formula & symmetry & case & method & remark & result & experiment \\
\hline
Si$_2$CGe & P3m1 & - & DFT-PBEsol & - & near-Fermi-level density of states (DOS, window half-width ≈ 0.4 eV) 0.192 states/eV per atom & - \\
rhombohedral indium oxide(0001) surface & - & 9.7 Å thick film & DFT-PBE & doubtful: it includes the strain energy of another functional's geometry & surface energy 1.07 J/m² & - \\
Zn$_2$SeS & P$\bar{4}$m2 & - & DFT-PBE & - & maximum zone-centre phonon frequency ω$_{max}$ of the modelled cell 284.5 cm⁻¹; ΔH$_{mix}$ relative to ZnS (F$\bar{4}$3m) and ZnSe (F$\bar{4}$3m) 10.09 meV atom⁻¹ & - \\
3R-molybdenum disulfide & - & 2D sheet, 1 monolayer & HSE06@PBE & - & theoretical E$_{gap}$ 2.30 eV & - \\
beta-gallium selenide & - & 2D sheet, 3-layer-thick film & PBE+D3(BJ) & - & average nearest-neighbor distance 2.468 Å; z$_{max}$ − z$_{min}$ of the atomic positions 20.80 Å; average interlayer spacing 7.986 Å & - \\
α-Bi2Pd & C2/m & (001) surface, 5.6 Å film & DFT-r2SCAN & - & workfunction 4.23 eV & - \\
IrMn$_3$(10$\bar{1}$0) surface & P6$_3$/mmc & 8.8 Å thick film & DFT-PBE & doubtful: it includes the strain energy of another functional's geometry & surface energy 2.70 J/m² & - \\
B2NAs & Cm & (010) surface, 5.6 Å film & DFT-PBE & - & surface energy -0.15 J/m² & - \\
InYN$_2$(110) surface & P4/mmm & 7.2 Å thick film & DFT-PBE & - & workfunction 3.75 eV & - \\
ScYO3 & C2/m & neutral Y-on-Sc antisite, 30-atom cell & DFT-PBEsol & - & average outward relaxation of the first-neighbor shell around the defect 0.085 Å; maximum change in position of a host atom 0.171 Å & - \\
PdCo & R$\bar{3}$m & - & DFT-PBE & - & near-Fermi-level density of states (DOS, window half-width ≈ 0.4 eV) 1.138 states/eV per atom; spin polarization near the Fermi level -71.40 %; largest local magnetic moment (spin contribution) 1.919 μ_B & PdCo (phase not stated): ordered moment 1.97 μB (for Co, neutron diffraction) \\
Zn$_2$PdAu(110) surface & Fm$\bar{3}$m & 6.6 Å thick film & DFT-PBE & - & theoretical E$_{gap}$ 0.00 eV & - \\
BN & P-6m2 & sheet, 3 layers & r2SCAN+rVV10 & - & CBM depth below vacuum 1.02 eV & BN (cubic, F-43m): electron affinity -0.3 eV \\
HfSSe & P3m1 & 2D sheet, 4-layer-thick film & PBE+rVV10L & - & valence band maximum below the vacuum level 5.70 eV & - \\
NbTa$_2$C$_3$(10$\bar{1}$0) surface & P$\bar{3}$m1 & 10.9 Å thick film & SevenNet-0 (machine-learned potential) & - & surface energy 3.10 J/m² & - \\
Sb$_2$Te$_3$ (antimony telluride) & R$\bar{3}$m & 2D sheet, 2-layer-thick film & PBEsol+D3(BJ) & - & theoretical E$_{gap}$ 0.38 eV & bulk Sb2Te3 (R-3m): band gap 0.28 eV \\
Ge$_2$SeTe(010) surface & Cm & 10.1 Å thick film & DFT-PBEsol & - & surface energy 0.40 J/m² & - \\
In$_5$NP$_2$As$_2$(11$\bar{2}$0) surface & R3m & 6.2 Å thick film & DFT-PBE & - & theoretical E$_{gap}$ 0.59 eV & - \\
HfTiO4 & C2 & F substituting for O (next to 1 Hf and 2 Ti), 25% F & DFT-PBEsol & - & theoretical widest band gap in the vicinity of the Fermi level 3.182 eV; theoretical occupied-unoccupied gap 0.000 eV & HfTiO4 (orthorhombic, Pbcn): optical gap 3.42 eV (film, as deposited, indirect allowed transition, XPS Hf:Ti 0.48:0.52, optical absorption) \\
Al$_2$GaIn$_2$P$_5$ & Cm & point defect v$_{\mathrm{In}}^{0}$ (site 2 of 2), cell size N$_{atoms}$ = 30 & WC & doubtful & total spin magnetic moment of the cell 0.407 μ_B; largest local magnetic moment (spin contribution) 0.075 μ_B & - \\
HfZrO$_4$ (HZO) & - & film with its surfaces parallel to the (010) planes, ≈10-Å-thick layer with the outermost O substituted by S, indices in the ordered crystal's lattice basis & HSE06@PBE & - & CBM depth below vacuum 3.96 eV & - \\
SnNiSb$_2$ & R3m & point defect Fe$_{\mathrm{Ni}}$, 1 of 7 replaced & DFT (LDA) & - & near-Fermi-level density of states (DOS, window half-width ≈ 0.4 eV) 0.573 states/eV per atom & - \\
CoMo$_3$B$_3$ & Cmcm & - & DFT (LDA) & - & near-Fermi-level density of states (DOS, window half-width ≈ 0.4 eV) 0.473 states/eV per atom & - \\
MgZnF4 & Cmmm & (100) surface, 6.7 Å film & DFT-PBEsol & - & valence band maximum below the vacuum level 9.19 eV & - \\
SnGeTi2O8 & P3, no. 143 & - & SevenNet-0 (machine-learned potential) & doubtful: the cell and its end members may not have kept one structure & ΔH$_{mix}$ relative to GeTiO$_4$ (P312) and SnTiO$_4$ (P312) -2.037 meV atom⁻¹ & - \\
Sn$_2$GeSeTe$_2$ & P3m1 & - & PET-MAD-S 1.6 (machine-learned potential) & - & elastic tensor component C$_{44}$ 25.59 GPa; ν (Hill average) 0.232 & - \\
Ni$_3$Pt$_3$CoMn & P4mm & point defect Fe$_{\mathrm{Pt}}$ (next to 4 Co, 4 Ni and 4 Pt), Fe doping level: 8.33% & DFT-PBEsol & - & lattice constant a 3.726 Å; lattice parameter c 7.188 Å; avg. dopant–NN distance (12 neighbors) 2.582 Å; ΔV/V (per-atom volumes) -0.851 % & - \\
FeS (iron(II) sulfide) & P4/nmm & - & PBE+D3(BJ) & - & lattice constant a 3.578 Å; lattice parameter c 4.864 Å; crystallographic density D$_x$ 4.687 g/cc; average nearest-neighbor distance 2.168 Å; average interlayer spacing 4.864 Å & a = 3.675, c = 5.03 Å (mackinawite, sulfur-deficient FeS1-x, x 0.04-0.07), density 4.3 g/cm³ (mackinawite, natural mineral, minor Ni, calculated from X-ray cell) \\
CdHg3Zn2Te6 & P3m1 & neutral Zn vacancy (site 2 of 2), 36-atom cell, from the pure elements & MACE-MPA-0 (machine-learned potential) & - & formation energy 1.64 eV & - \\
SnPdCuAg(100) surface & Pmn2$_1$ & 4.5 Å thick film & MS2 & - & near-Fermi-level density of states (DOS, window half-width ≈ 0.2 eV) 0.543 states/eV per atom & - \\
Ca$_2$N (dicalcium nitride) & R$\bar{3}$m & (11$\bar{2}$0) slab, 5.3 Å thick film & r2SCAN+rVV10 & doubtful: it includes the strain energy of another functional's geometry & surface energy 1.09 J/m² & - \\
AlScGaIn$_3$N$_6$ & Cm & - & AM05 & - & theoretical E$_{gap}$ 1.01 eV & - \\